DFT results

formula & space group & method & theoretical bandgap [eV] & measured \\
\hline
AlGaO$_{3}$ & R3m & GW (G0W0@PBE) & 3.9 & AlGaO3 (alloy, R-3c): band gap 6.45 eV (film, XPS energy-loss onset) \\
Sn4S4SeTe3 & R3m & DFT-PBE & 0.0 & - \\